LaK$_3$Br$_6$ (No. 225); vdW-DF-cx; computed band gap: 3.93 eV
MoS$_2$ (molybdenum disulfide), freestanding sheet; DFT (PBEsol); ionization potential: 5.97 eV
PbHfSr$_2$O$_6$ (No. 123); SevenNet-l3i5+D3(BJ) (machine-learned potential); formation energy: -2.59 eV per atom
Ca$_3$GeS (No. 74), under uniaxial strain of -4.5% in the [010] direction; HSE06@PBE; computed band gap: 0.91 eV
cubic perovskite barium ruthenate (No. 221), under 8 GPa; DFT (PBEsol); lattice constant a: 3.919 Å; density: 7.899 g/cm³; mean distance to the nearest neighbour: 2.122 Å; shortest distance from Ru to its first shell of neighbours: 1.960 Å; longest distance from Ru to its first shell of neighbours: 1.960 Å; change in volume: -3.860 % [observed: BaRuO3 (Pm-3m) at ambient pressure: a = 4.006 Å (powder X-ray diffraction)]
WHfO$_5$ (No. 107); PET-OMAD-S (machine-learned potential); lowest optical phonon at the zone centre (negative if imaginary): -167.7 cm⁻¹
PbSiCl$_6$ (No. 5); PBE+D3(BJ); volume: 28.0 Å³ per atom
In$_5$Ag$_4$Au$_3$ (No. 8); optB88-vdW; volume: 21.1 Å³ per atom